Task: estimate the r2SCAN+SOC result for Zr3V3N4 (R32).
Answer: cell volume per atom 12 Å³/atom

Q: What does PET-OMat-S (machine-learned potential) give for wurtzite indium monoantimonide (+0.75% [0001] uniaxial strain)?
A: The cell volume per atom is 37 Å³/atom.
Experimentally, unstrained InSb (F-43m) has a volume of 34.12 Å³/atom (diffraction).

Task: estimate the HSE06+D3(BJ) result for Pt3TiS6Te2 (#156).
Answer: cell volume per atom 19 Å³/atom

Q: What does optB88-vdW give for CuAu2 (#139) (remark: doubtful: it relaxed to a cell whose proportions differ from the given one's by over 8%)?
A: The cell volume per atom is 16 Å³/atom.

Task: estimate the LDA result for ZrTiS4 (Imma).
Answer: cell volume per atom 20 Å³/atom

Task: estimate the PET-MAD-S 1.6 (machine-learned potential) result for vacancy-ordered double perovskite rubidium hexabromostannate(IV).
Answer: cell volume per atom 34 Å³/atom

Task: estimate the r2SCAN result for Nb3B2 (#127).
Answer: cell volume per atom 13 Å³/atom

Q: What does MS-B86bl give for Bf-titanium monoboride?
A: The cell volume per atom is 11 Å³/atom.
In the lab, TiB (Pnma) shows a volume of 10.67 Å³/atom (diffraction).

Task: estimate the r2SCAN result for LaSc2Ga2 (I4/mmm).
Answer: cell volume per atom 24 Å³/atom

Q: What does vdW-DF-C09 give for BaO4Br2 (#68)?
A: The cell volume per atom is 18 Å³/atom.

Task: estimate the PBEsol result for ZnCdO2 (P4/mmm) (+3.6% uniaxial strain along [001]).
Answer: cell volume per atom 12 Å³/atom

Q: What does LDA give for Zr2Hf2As (#164)?
A: The cell volume per atom is 21 Å³/atom.

Task: estimate the r2SCAN result for Si2CSn (Fmm2).
Answer: cell volume per atom 19 Å³/atom

Q: What does PBEsol give for InSc2YN (#123) (+0.75% [110] uniaxial strain)?
A: The cell volume per atom is 19 Å³/atom.

Q: What does TM give for AgAuZrMg (#216)?
A: The cell volume per atom is 18 Å³/atom.

Task: estimate the HSEsol result for MnMgTeO6 (#149) (remark: not the ground state).
Answer: cell volume per atom 10 Å³/atom